{"formula": "trigonal PdAuIn2", "sg": "P-3m1, trigonal", "case": "+3% biaxial strain in (0001), no Poisson relaxation", "xc": "HSE12", "density of states within about 0.2 eV of the Fermi level [states/eV per atom]": 0.341, "mean Fermi velocity [10⁵ m/s]": 11.05, "energy relative to the unstrained cell [meV/atom]": 20.31, "mean in-plane stress, positive in tension [GPa]": 4.795}
{"formula": "wurtzite-stannite Ag2ZnSiS4", "experiment": "Ag2ZnSiS4 (monoclinic, Pc): band gap = 3.28 eV (direct)", "xc": "DFT-r2SCAN", "computed band gap [eV]": 1.85}
{"formula": "monoclinic YScGe2O7", "sg": "C2, monoclinic", "xc": "SevenNet-0+D3(BJ) (machine-learned potential)", "lowest optical phonon at the zone centre (negative if imaginary) [cm⁻¹]": 78.40}
{"formula": "In4P3Sb", "sg": "I-42m", "xc": "DFT-PBEsol", "energy of formation [eV/atom]": -0.15}
{"formula": "cubic ScFe4Au", "sg": "F-43m, cubic", "xc": "DFT-PBEsol", "density of states within about 0.2 eV of the Fermi level [states/eV per atom]": 0.877, "spin polarisation near the Fermi level [%]": -34.85, "shear modulus (Hill average) [GPa]": 87.64, "Young's modulus (Hill average) [GPa]": 223.1, "elastic constant C11 [GPa]": 261.4, "elastic constant C12 [GPa]": 114.4}
{"formula": "rhombohedral Mg2HgZnS4", "sg": "R3m, rhombohedral", "xc": "DFT-PBEsol", "energy of formation [eV/atom]": -0.95}
{"formula": "cubic palladium", "sg": "Fm-3m, cubic", "case": "uniaxial strain ε = +1.2% along [110]", "experiment": "unstrained Pd (Fm-3m): volume = 14.75 Å³/atom (diffraction)", "xc": "DFT-PBEsol", "volume [Å³/atom]": 14.6}
{"formula": "Ta6CuSn", "sg": "Pm-3", "xc": "DFT-r2SCAN", "density [g/cm³]": 14.95, "mean distance to the nearest neighbour [Å]": 2.651, "lattice constant a [Å]": 5.203, "mean distance from the Cu site to its 12 nearest neighbours [Å]": 2.900}
{"formula": "tetragonal AgHg2GaS4", "sg": "I-42m, tetragonal", "xc": "HISS+SOC", "mean electron mass [m_e]": 0.15}
{"formula": "monoclinic OsTlOCl4", "sg": "C2/m, monoclinic", "case": "ε_biax = +3% in the (100) plane", "xc": "HISS", "density of states within about 0.2 eV of the Fermi level [states/eV per atom]": 0.286}
{"formula": "orthorhombic YSc2InN4", "sg": "Cmmm, orthorhombic", "case": "ε_biax = -0.5% in the (001) plane", "xc": "DFT-PBEsol", "energy relative to the unstrained cell [meV/atom]": 0.866, "mean in-plane stress, positive in tension [GPa]": -2.050}
{"formula": "MgScSi2", "sg": "P4/mmm", "case": "on the lattice of MgScGe2", "xc": "DFT-r2SCAN", "mean distance to the nearest neighbour [Å]": 2.917, "mean distance from the Si site to its 12 nearest neighbours [Å]": 2.973}
{"formula": "orthorhombic Co2Ni2Ga3Hg", "sg": "Fmmm, orthorhombic", "xc": "r2SCAN+rVV10", "net moment [μB/atom]": 0.31}
{"formula": "orthorhombic LuSc2InN4", "sg": "Pmmm, orthorhombic", "xc": "DFT-r2SCAN", "lowest optical phonon at the zone centre (negative if imaginary) [cm⁻¹]": 112.5, "mean lattice thermal conductivity at 300 K [W/(m K)]": 12.18, "mean lattice thermal conductivity at 300 K with a single isotope of each element [W/(m K)]": 12.19}
{"formula": "monoclinic PbSnSSe", "sg": "P2/m, monoclinic", "xc": "DFT-HSE06", "volume [Å³/atom]": 27.1}
{"formula": "Ga2TeSe", "sg": "P-6m2", "case": "-2.4% uniaxial strain along [11-20]", "xc": "r2SCAN+D3(BJ)", "volume [Å³/atom]": 27.0}